First-principles data

Crystal; Space group; Method; Remark; Result; lab value
Ni3TeO6; R3; r2SCAN+rVV10; -; site-resolved spin magnetic moment of Ni 1.63 μB; ordered moment 1.93 μB (for Ni, taken as equal on the three Ni sites, at 1.5 K, by neutron diffraction, on a powder)
orthorhombic BaNiF4 (barium nickel fluoride); Cmc2_1; PBE+U; -; site-resolved spin magnetic moment of Ni 1.74 μB; "ordered moment 2 μB (for Ni, approximate; moments along b axis)"
polydymite (trinickel tetrasulfide); -; HSE06; -; site-resolved spin magnetic moment of Ni 1.42 μB; -
6H-B phase of Ba3NiSb2O9; -; PBEsol; -; site-resolved spin magnetic moment of Ni 1.43 μB; -
trigonal Ba3NiTa2O9 (barium nickel tantalate); P-3m1; r2SCANh; -; site-resolved spin magnetic moment of Ni 1.74 μB; -
monoclinic NiPS3 (nickel phosphorus trisulfide); C2/m; revPBE+D3; D3 may have made this false; site-resolved spin magnetic moment of Ni 1.12 μB; ordered moment 1.05 μB (monoclinic layered honeycomb, for Ni, quoted from earlier experiment)
monoclinic sodium nickel oxide; -; LAK; -; site-resolved spin magnetic moment of Ni 0.88 μB; ordered moment 1 μB (monoclinic Jahn-Teller distorted layered structure, powder, for Ni, neutron diffraction)
L21-Ni2TiAl; -; vdW-DF3-opt2; -; site-resolved spin magnetic moment of Ni 0.00 μB; -
hexagonal B2 Nd3 Ni13; P6/mmm; revPBE; 4f moments left out; site-resolved spin magnetic moment of Ni 0.32 μB; -
NiAs-type nickel(II) sulfide; -; r2SCAN; -; site-resolved spin magnetic moment of Ni 1.22 μB; ordered moment 1.5 μB (for Ni, just below the first-order magnetic transition)
γ′-trinickel aluminide; Pm-3m; HSEsol; -; site-resolved spin magnetic moment of Ni 0.55 μB; ordered moment 0.075 μB (cubic Cu3Au type (L1_2), for Ni, magnetisation)
pyrite-type nickel disulfide; Pa-3; r2SCANh; -; site-resolved spin magnetic moment of Ni 1.46 μB; ordered moment 1.205 μB (for Ni, 1.5 K, time-of-flight neutron powder diffraction)
rock-salt nickel oxide; -; vdW-DF-cx; -; site-resolved spin magnetic moment of Ni 1.30 μB; ordered moment 2 μB (rock salt, for Ni)
γ-nickel orthosilicate; -; r2SCAN; -; site-resolved spin magnetic moment of Ni 1.66 μB; Ni2SiO4 (Pnma): ordered moment 2.08 μB (for Ni, 2 K, neutron powder diffraction)
monoclinic TaNi3; -; r2SCAN+rVV10; -; site-resolved spin magnetic moment of Ni 0.00 μB; -
perovskite KNiF3; Pm-3m; HSE06+D3; -; site-resolved spin magnetic moment of Ni 1.74 μB; ordered moment 2.2 μB (cubic, for Ni, 4.2 K)
cubic nickel chromite; -; HSE06; -; "site-resolved spin magnetic moment of Ni 1.68 μB; site-resolved spin magnetic moment of Cr 2.44 μB"; NiCr2O4 (Fddd): ordered moment 1.83 μB (for Ni, 2 K, neutron powder diffraction), ordered moment 1.49 μB (for Cr, 2 K, neutron powder diffraction)
tetragonal Ni3P (trinickel phosphide); I-4; MS2; -; site-resolved spin magnetic moment of Ni 0.00 μB; -
wolframite nickel tungstate; -; B3LYP; -; site-resolved spin magnetic moment of Ni 1.70 μB; ordered moment 2.25 μB (for Ni, by neutron diffraction, on a single crystal)
LaNi12B6; Cmc21; vdW-DF-cx; -; site-resolved spin magnetic moment of Ni 0.00 μB; -
NiTa2O6; P42/mnm; optB86b-vdW; -; site-resolved spin magnetic moment of Ni 1.53 μB; ordered moment 1.6 μB (for Ni, 1.5 K, neutron powder diffraction)
Heusler Ni2TiGa; Fm-3m; revPBE; -; "site-resolved spin magnetic moment of Ni 0.00 μB; site-resolved spin magnetic moment of Ti 0.00 μB"; -
orthorhombic LiNiPO4 (lithium nickel phosphate); Pnma; BLYP; -; site-resolved spin magnetic moment of Ni 1.57 μB; ordered moment 2.2 μB (olivine, for Ni)
CdCl2-type nickel chloride; -; HSE06; -; site-resolved spin magnetic moment of Ni 1.68 μB; ordered moment 2.11 μB (for Ni)
kagome-staircase nickel orthovanadate; -; r2SCAN+U; -; site-resolved spin magnetic moment of Ni 1.68 μB; ordered moment 2.4 μB (single crystal, for Ni, 0.1 K, single-crystal neutron diffraction)
rhombohedral NiCO3 (nickel carbonate); R-3c; HSE06+D3; D3 may have made this false; site-resolved spin magnetic moment of Ni 1.74 μB; ordered moment 1.9 μB (for Ni, at 4.5 K, by neutron diffraction, on a powder)
Ni (nickel); -; HSE06; -; site-resolved spin magnetic moment of Ni 1.03 μB; ordered moment 0.6 μB (for Ni, reduced to saturation at 0 K)
NiSO4; Cmcm; HSEsol; -; site-resolved spin magnetic moment of Ni 1.73 μB; ordered moment 2.1 μB (CrVO4 type, for Ni, neutron diffraction)
orthorhombic La4Ni3O10 (La4310); Cmce; PBE+D3; -; site-resolved spin magnetic moment of Ni 0.87 μB; -
hexagonal Mo3 Ni2 O8; P6_3mc; revPBE; -; site-resolved spin magnetic moment of Ni 1.50 μB; ordered moment 1.47 μB (hexagonal, polar honeycomb M2Mo3O8 type, single crystal, for Ni, 2 K, single-crystal neutron diffraction)
infinite-layer LaNiO2; -; B3LYP; -; site-resolved spin magnetic moment of Ni 0.95 μB; -
CdCl2-type nickel iodide; -; PBE+D3; -; site-resolved spin magnetic moment of Ni 1.20 μB; ordered moment 1.6 μB (for Ni, 4.2 K, neutron diffraction)